{"formula": "Cu2In", "sg": "C2/c", "case": "+2.4% biaxial strain in the (010) plane", "xc": "HSE12s", "calculated band gap [eV]": 0.0}
{"formula": "rhombohedral Hf3 O1", "sg": "R3̄c, #167", "xc": "BEEF-vdW", "density of states within about 0.2 eV of the Fermi level [states/eV per atom]": 0.316}
{"formula": "rhombohedral C2 Ta1 Ti3", "sg": "R3̄m, #166", "xc": "HSEsol+SOC", "volume [Å³/atom]": 13}
{"formula": "orthorhombic C1 Ge7", "sg": "Amm2, #38", "case": "(001) in-plane biaxial strain of +1.6%", "xc": "DFT-r2SCAN", "longest distance from C to its first shell of neighbours [Å]": 2.265, "strain normal to the (001) plane [%]": -1.221}
{"formula": "TaVTi4Ga2", "sg": "I4/mmm", "case": "+2% biaxial strain in the (001) plane", "xc": "DFT-PBEsol", "density of states within about 0.2 eV of the Fermi level [states/eV per atom]": 1.259, "spin polarisation near the Fermi level [%]": -15.91, "largest spin moment on one atom [μB]": 0.939, "energy relative to the unstrained cell [meV/atom]": 3.262, "mean in-plane stress, positive in tension [GPa]": 1.879}
{"formula": "tetragonal Al1 As1 P1 Tl1", "sg": "P4̄m2, #115", "xc": "DSH", "calculated band gap [eV]": 0.9}
{"formula": "tetragonal Hf1 Sn2 V5", "sg": "P4̄m2, #115", "xc": "PET-OMat-S (machine-learned potential)", "elastic constant C44 [GPa]": 2.90, "Poisson's ratio (Hill average)": 0.423}
{"formula": "trigonal Al2 N1 P1", "sg": "P3m1, #156", "case": "(112̄0) in-plane biaxial strain of -0.8%", "xc": "DFT-r2SCAN", "lowest optical phonon at the zone centre (negative if imaginary) [cm⁻¹]": 158.9}
{"formula": "rhombohedral Cu1 Ga2 La1", "sg": "R3̄m, #166", "xc": "DFT-HSE06", "density of states within about 0.2 eV of the Fermi level [states/eV per atom]": 0.377, "mean Fermi velocity [10⁵ m/s]": 6.738}
{"formula": "monoclinic As1 Bi1 Cd2 Sb2 Sn2", "sg": "C2, #5", "xc": "DFT-PBEsol", "calculated band gap [eV]": 0.0}
{"formula": "tetragonal Al1 Cu1 O2", "sg": "I4̄2d, #122", "xc": "DFT-r2SCAN", "lowest optical phonon at the zone centre (negative if imaginary) [cm⁻¹]": -90.53}
{"formula": "YLaInSn", "sg": "F-43m", "case": "on the lattice of CaLaInSn", "xc": "DFT-PBEsol", "lowest optical phonon at the zone centre (negative if imaginary) [cm⁻¹]": 99.72}
{"formula": "rhombohedral In5 N3 P2", "sg": "R3̄m, #166", "xc": "DFT-PBEsol", "density of states within about 0.2 eV of the Fermi level [states/eV per atom]": 0.236, "shear modulus (Hill average) [GPa]": 50.11, "Young's modulus (Hill average) [GPa]": 132.3, "elastic constant C11 [GPa]": 179.0, "elastic constant C12 [GPa]": 106.3, "elastic constant C13 [GPa]": 82.59}
{"formula": "rhombohedral Al1 Ge1 Se1", "sg": "R3̄m, #166", "case": "in the unit cell of AlGeTe", "xc": "r2SCAN0", "calculated band gap [eV]": 1.8}
{"formula": "YLuO4", "sg": "C2/m", "xc": "DFT-r2SCAN", "mean electronic relative permittivity": 3.923, "long-wavelength refractive index (mean over directions)": 1.981}
{"formula": "L21 MnCo₂Al", "xc": "DFT-PBEsol", "density of states within about 0.2 eV of the Fermi level [states/eV per atom]": 0.520, "mean Fermi velocity [10⁵ m/s]": 1.632, "spin polarisation near the Fermi level [%]": 84.78, "largest spin moment on one atom [μB]": 2.589}
{"formula": "hexagonal ordered Si₀.₅Sn₀.₅", "sg": "P6̄m2, #187", "case": "at 2 GPa", "xc": "GFN1-xTB (tight binding)", "lowest optical phonon at the zone centre (negative if imaginary) [cm⁻¹]": 35.69}
{"formula": "tetragonal Nb2 Si2 V1", "sg": "P4/mbm, #127", "xc": "r2SCAN+SOC", "density of states within about 0.2 eV of the Fermi level [states/eV per atom]": 0.673}
{"formula": "tetragonal B1 In1 Ta1 Ti2", "sg": "P4/mmm, #123", "xc": "DFT-PBEsol", "remark": "without LO-TO splitting", "highest zone-center phonon [cm-1]": 723}
{"formula": "L10 FePt", "sg": "P4/mmm, #123", "experiment": "net moment = 1.7 μB/atom", "xc": "WC", "magnetic moment [μB/atom]": 1.6}
{"formula": "rhombohedral Al1 B1 Ga4 N6", "sg": "R3, #146", "case": "ε_[0001] = +2%, uniaxial", "xc": "DFT-PBEsol", "lowest optical phonon at the zone centre (negative if imaginary) [cm⁻¹]": 158.6, "mean electronic relative permittivity": 5.660, "long-wavelength refractive index (mean over directions)": 2.379, "birefringence (extraordinary less ordinary index)": 0.098}
{"formula": "orthorhombic Al1 B2 N3", "sg": "Imm2, #44", "xc": "HSEsol", "calculated smallest direct gap [eV]": 4.642}
{"formula": "cubic Ag1 Li2 Sn1", "sg": "Fm3̄m, #225", "experiment": "volume = 17.68 Å³/atom (diffraction)", "xc": "rev-vdW-DF2", "volume [Å³/atom]": 18}
{"formula": "tetragonal Ag2 Ge1 S4 Zn1", "sg": "I4̄2m, #121", "xc": "PET-OMat-S (machine-learned potential)", "volume [Å³/atom]": 22}
{"formula": "tetragonal In1 Lu1 N4 Sc2", "sg": "P4/mmm, #123", "xc": "PET-MAD-S 1.6 (machine-learned potential)", "formation energy [eV/atom]": -1.6}
{"formula": "tetragonal Al1 Fe2 Mo1 N1", "sg": "P4/mmm, #123", "xc": "SevenNet-l3i5 (machine-learned potential)", "elastic constant C44 [GPa]": 65.02, "Poisson's ratio (Hill average)": 0.364, "longitudinal speed of sound in a polycrystal [km/s]": 7.166, "transverse speed of sound in a polycrystal [km/s]": 3.308, "elastic Debye temperature [K]": 492.7}
{"formula": "1T-NbSe₂", "case": "at 8 GPa", "experiment": "NbSe2 (P63/mmc) at ambient pressure: band gap = 0 eV (a metal, no gap)", "xc": "DFT (LDA)", "calculated band gap [eV]": 0.0}
{"formula": "orthorhombic Cu1 O3 Si1", "sg": "Pmma, #51", "case": "(001) in-plane biaxial strain of +1%", "xc": "DFT (LDA)", "remark": "not the ground state", "largest spin moment on one atom [μB]": 0.641}
{"formula": "PdSbAs", "sg": "Pmn21", "case": "+1.6% biaxial strain in the (001) plane, other dimensions held", "xc": "DFT-r2SCAN", "lowest optical phonon at the zone centre (negative if imaginary) [cm⁻¹]": 82.73}
{"formula": "rhombohedral Ag1 Li1 Nb1 O6 Ta1", "sg": "R3, #146", "xc": "DFT-HSE06", "calculated band gap [eV]": 3.8}
{"formula": "cubic ordered ZnSe₀.₇₅S₀.₂₅", "sg": "P4̄3m, #215", "xc": "DFT-r2SCAN", "volume [Å³/atom]": 22}
{"formula": "cubic ordered Zr₀.₇₅Ti₀.₂₅O₂", "sg": "P4̄3m, #215", "xc": "DFT (LDA)", "volume [Å³/atom]": 11}